DFT results

| crystal | symmetry | case | method | remark | result | measured |
|---|---|---|---|---|---|---|
| MgCd3S4 | P3m1, no. 156 | In_Mg, 1 out of 4 | DFT-HSE06 | - | calculated widest gap near the Fermi level 1.975 eV; calculated gap between filled and empty levels 0.000 eV | - |
| Ag4CdGe2S7 | Cc | - | r2SCAN+rVV10 | - | calculated widest gap near the Fermi level 1.110 eV; calculated gap between filled and empty levels 1.110 eV | - |
| orthorhombic ZnSiN2 | Pna21 | Mn substituting for Si, 1 in 8 | r2SCAN+rVV10 | doubtful | calculated widest gap near the Fermi level 0.946 eV | - |
| Sn4Ge4SSe7 | Pm, no. 6 | S_Se^0 (site 5 of 5), cell size N_atoms = 32 | DFT (LDA) | - | calculated widest gap near the Fermi level 0.390 eV; calculated gap between filled and empty levels 0.390 eV | - |
| W3Mo2S10 | - | V_S^0 (site 4 of 5) in a sheet, cell size N_atoms = 30 | GFN1-xTB (tight binding) | - | calculated widest gap near the Fermi level 1.012 eV; calculated gap between filled and empty levels 1.012 eV | - |
| AgBC4N4 | P-43m, no. 215 | - | DD-RSH-CAM | - | calculated widest gap near the Fermi level 8.805 eV; calculated gap between filled and empty levels 8.805 eV | - |
| Ga6AlP3As4 | Imm2 | - | r2SCANh | - | calculated widest gap near the Fermi level 2.111 eV; calculated gap between filled and empty levels 2.111 eV | - |
| sphalerite (ZnS) | - | - | PBEsol+D3(BJ) | - | calculated widest gap near the Fermi level 2.011 eV; calculated gap between filled and empty levels 2.011 eV | band gap 3.84 eV (β, zincblende) |
| MgV2Cl6 | C2/m | - | HSE06+D3(BJ) | not the ground state | calculated widest gap near the Fermi level 4.084 eV; calculated gap between filled and empty levels 4.084 eV; largest spin moment on one atom 2.640 μB | - |
| CdSe | Pmmn, no. 59 | As_Se (site 1 of 2), 1 out of 12 | DFT-HSE06 | - | calculated widest gap near the Fermi level 1.191 eV; calculated gap between filled and empty levels 0.000 eV | undoped CdSe (phase not stated): band gap 1.7 eV (bulk macrocrystals) |
| Cd3PCl3 | Pm, no. 6 | - | DFT (LDA) | - | calculated widest gap near the Fermi level 1.030 eV; calculated gap between filled and empty levels 1.030 eV | Cd3PCl3 (phase not stated): optical gap 2.7 eV (UV-visible absorption) |
| In2Si2O7 | Fd-3m | H substituting for O (4-fold site), 1 in 28 | DFT-PBEsol | - | calculated widest gap near the Fermi level 2.315 eV; calculated gap between filled and empty levels 0.000 eV | - |
| HfO2 | Pbcn | F substituting for O, 1 in 16 | DFT-HSE06 | - | calculated widest gap near the Fermi level 6.079 eV; calculated gap between filled and empty levels 0.000 eV | undoped HfO2 (phase not stated): band gap 5.8 eV |
| NaAcFeH6 | P3m1, no. 156 | V_H^0 (site 1 of 2), cell size N_atoms = 27 | PBE0-1/3 | - | calculated widest gap near the Fermi level 2.661 eV; calculated gap between filled and empty levels 2.661 eV; net spin moment of the cell 1 μB; largest spin moment on one atom 0.347 μB | - |
| IOF3 | P212121, no. 19 | Sn_I, with 12.5% tin | HSE06+D3(BJ) | - | calculated widest gap near the Fermi level 2.597 eV; calculated gap between filled and empty levels 2.038 eV; net spin moment of the cell 1 μB; largest spin moment on one atom 0.201 μB | - |
| CaPbSn2O6 | Amm2, no. 38 | O_i^0, cell size N_atoms = 30 | DFT-HSE06 | - | calculated widest gap near the Fermi level 2.407 eV; calculated gap between filled and empty levels 2.407 eV | - |
| α-Zn3V2O8 | - | - | LDA+U | - | calculated widest gap near the Fermi level 2.865 eV; calculated gap between filled and empty levels 2.865 eV | band gap 2.96 eV (powder, UV-vis absorption edge with integrating sphere) |
| RbK2LaBr6 | R3, no. 146 | K_i^0, cell size N_atoms = 40 | DFT-PBEsol | doubtful: the moment doesn't fit the electron count, so bands are partly filled on this k-mesh | calculated widest gap near the Fermi level 4.525 eV; calculated gap between filled and empty levels 0.000 eV | - |
| chalcopyrite CuGaTe2 | I-42d, no. 122 | Pd_Ga, 1 out of 10 | TM | - | calculated widest gap near the Fermi level 0.408 eV; calculated gap between filled and empty levels 0.000 eV | undoped CuGaTe2 (chalcopyrite, I-42d): band gap 1.23 eV |
| BeGePAs | I212121, no. 24 | - | DFT-HSE06 | - | calculated widest gap near the Fermi level 1.394 eV; calculated gap between filled and empty levels 1.394 eV | - |
| Ca4PAsBr2 | P2/m, no. 10 | He_i^0, cell size N_atoms = 32 | DD-PBE0 | - | calculated widest gap near the Fermi level 2.465 eV; calculated gap between filled and empty levels 2.465 eV | - |
| Sr2TiPbO6 | P21/c | - | DFT-HSE06 | - | calculated widest gap near the Fermi level 3.340 eV; calculated gap between filled and empty levels 3.340 eV | - |
| Ca2HfPbO6 | P21/c, no. 14 | Cl_O (site 1 of 3), 1 out of 24 | DFT-PBEsol | - | calculated widest gap near the Fermi level 1.682 eV; calculated gap between filled and empty levels 0.000 eV | - |
| layered LiRhO2 | R-3m, no. 166 | - | HISS | - | calculated widest gap near the Fermi level 4.471 eV; calculated gap between filled and empty levels 4.471 eV | - |